Simulation summary

L12 Mn₃Ge (Pm-3m, cubic), -1% biaxial strain in the (001) plane / optB86b-vdW / magnetization M: 1.26 Bohr magnetons per atom; vs experimental value: unstrained Mn3Ge (D0_22, I4/mmm): saturation moment per atom 0.23 μB (298 K, composition Mn3.4Ge)
NaVI3 (P63/mmc) / HSE06 (remark: not the ground state) / magnetization M: 0.60 Bohr magnetons per atom
MnCa₂O₃ (Immm, orthorhombic) / PBEsol+SOC / magnetization M: 0.54 Bohr magnetons per atom
Rh2AgCu3 (P4/mmm) / HSE06 / magnetization M: 0.40 Bohr magnetons per atom
quaternary Heusler CoFeVSi, on the lattice of VFeCoGa / r2SCAN / magnetization M: 0.50 Bohr magnetons per atom; vs experimental value: CoFeVSi (alloy, Fm-3m): saturation moment per atom 0.525 μB (film, 10 K, saturation magnetisation)
V₂Mg₂I₃Br₅ (Cm, monoclinic) / LDA (remark: not the ground state) / magnetization M: 0.50 Bohr magnetons per atom
CdZn₂Mn₆V₃ (Cmmm, orthorhombic) / AM05 (remark: doubtful) / magnetization M: 0.90 Bohr magnetons per atom
FePtIrTi (Pmmm, orthorhombic) / r2SCAN+SOC / magnetization M: 0.67 Bohr magnetons per atom
Mn₄ZnS₂Te₃ (R3m, rhombohedral), on the lattice of ZnCd4S2Te3 / HSE06 / magnetization M: 2.00 Bohr magnetons per atom
EuPdGe3 (I4mm), on the lattice of EuNiGe3 / PBEsol / magnetization M: 1.34 Bohr magnetons per atom
nickel cyanamide (R-3m, rhombohedral), -4.5% biaxial strain in the (0001) plane / LDA / magnetization M: 0.00 Bohr magnetons per atom
VFeO3 (R3c) / HSE03 / magnetization M: 1.40 Bohr magnetons per atom; vs experimental value: VFeO3 (phase not stated): saturation moment per atom 0.03 μB (4.2 K, at 11 kG, weak net moment, vibrating coil magnetometer)